monoclinic NaBa₂(HF₂)F₄ [#12]
functional: r2SCAN meta-GGA
theoretical direct gap Eg^dir: 7.42 eV

rhombohedral Tl₂PbW₂O₈ [#166]
functional: r²SCAN+rVV10
calculated density: 8.22 g/cm3
ΔE vs. competing phases: 34 meV atom⁻¹
cohesive energy per atom: 5.53 eV/atom

BeGa2Te4 [I-4]
functional: AMSET in r²SCAN with spin-orbit coupling
electron mobility at 300 K (AMSET): 144 cm² V⁻¹ s⁻¹
AMSET-calculated power factor (PF) at 300 K, maximised over electron concentration: 16.4 μW/(cm K²)
S (AMSET, ne = 10¹⁹ cm⁻³, T = 300 K): -246 μV/K

tetragonal CeNiN [#131]
functional: r2SCAN meta-GGA
ΔHf: -1.0 eV/atom

tetragonal Co₂B [#140]
functional: r²SCAN+rVV10
atomic volume: 9 Å³ per atom
experimental value: volume = 8.85 Å³/atom (diffraction)

L-SbOF [#62]
functional: r²SCAN+D4
ΔHf: -1.9 eV/atom

tetragonal Ba₂ZrSnO₆ [#123]
functional: r2SCAN meta-GGA
hole effective mass in the lightest direction: 1.36 m_e
hole effective mass in the heaviest direction: 2.58 m_e
density of states effective mass of holes mdh: 5.23 m_e
separation ΔE between the top valence band and the next lower band at the hole band edge: 0.00 eV
minimum energy spacing between the highest and second-highest valence bands near the band edge: 0.00 eV
splitting between the spin-up and spin-down valence band maxima: 0.00 eV

monoclinic TaOI₂ [#12]
functional: r2SCAN meta-GGA
theoretical Kane parameter Ep for the transition across the lowest direct bandgap: 0.00 eV